Computed values

crystal; space group; system; experimental value; theory; remark; calculated band gap [eV]
rhombohedral ordered Cd0.25Zn0.75O; #160; (0001) in-plane biaxial strain of -1.5%; Cd0.25Zn0.75O (alloy, P63mc): band gap = 2.46 eV (film, near-band-edge luminescence); GGA-PBEsol; doubtful: the gap is so narrow that the bands may be crossed or inverted; 0.03
LaCo2B2; I4/mmm; +0.8% biaxial strain in the (001) plane; unstrained LaCo2B2 (I4/mmm): band gap = 0 eV (metallic, no gap); LDA; -; 0.00
tetragonal BiF5 (bismuth fluoride); #87; -; -; HSE06@PBE; -; 3.94
hexagonal Co-Zn compound CoZn; #187; -; -; GGA-PBE; -; 0.00
Li2Pd; R3m; -; -; rev-vdW-DF2; -; 0.00
trigonal ordered GaTe0.25Se0.25S0.5; #156; -; -; HSE06@PBE; -; 1.05
orthorhombic tridymite (SiO2); #20; -; SiO2 (quartz, P3121): band gap = 9.0 eV (approximate); GGA-PBEsol; -; 5.41
orthorhombic NaNbO3 (sodium niobium oxide); #33; -; NaNbO3 (Pbcm): band gap = 3.4 eV (approximate typical value); GGA-PBE; -; 2.75
orthorhombic NaAuClI; #25; -; -; GW (G0W0 from PBE); -; 1.81
tetragonal Cs2SnBr4Cl2; #139; -; -; HSE; -; 2.58
rhombohedral AlP (aluminum phosphide); #166; -; AlP (F-43m): band gap = 2.4 eV (300 K); HSE06@PBE; -; 1.30
cubic PbTiO3; -; -; -; AM05; -; 1.57
trigonal ordered InSe0.75S0.25; #164; P-3m1-type order, 0% pairs of dissimilar atoms; -; PBE0@PBE; -; 1.72
zinc blende Si0.5Ge0.5; -; (110) in-plane biaxial strain of -0.8%; Si0.5Ge0.5 (alloy, amorphous): optical gap = 1.45 eV (film, hydrogenated a-Si,Ge:H, about 50 at.% Ge, glow discharge, Tauc plot); PBE0@PBE; -; 1.58
cubic perovskite BiAlO3; -; -; -; GGA-PBEsol; -; 1.53
rhombohedral MgSiN2; #160; -; MgSiN2 (wurtzite-type superstructure, orthorhombic, Pna21): band gap = 5.6 eV (powder, X-ray absorption and emission spectroscopy); BLYP; -; 1.32
orthorhombic ordered Ge0.375Si0.625; #25; (001) in-plane biaxial strain of +3%; -; GFN1-xTB (tight binding); -; 0.19
monoclinic Hf3Zr3SiC2N3; #8; (001) in-plane biaxial strain of +1.6%; -; GGA-PBEsol; -; 0.00
tetragonal Ba2TiRuO6 (barium titanium ruthenium oxide); #123; (100) in-plane biaxial strain of +0.5%; -; rSCAN; -; 0.00
hexagonal GaBNP; #187; -; -; HSE06@PBE; -; 1.33
hexagonal Mg14GaSb (magnesium gallium antimonide); #187; -; -; r2SCAN+D4; -; 0.00
orthorhombic Au2Bi2SnSb (gold bismuth tin antimonide); #25; -; -; r²SCAN; -; 0.00
CuFeSe2; P3m1; +1.5% biaxial strain in the (0001) plane; -; GGA-PBEsol; -; 0.00
trigonal Zr2HfN3 (zirconium hafnium nitride); #164; -; -; GGA-PBE; -; 0.00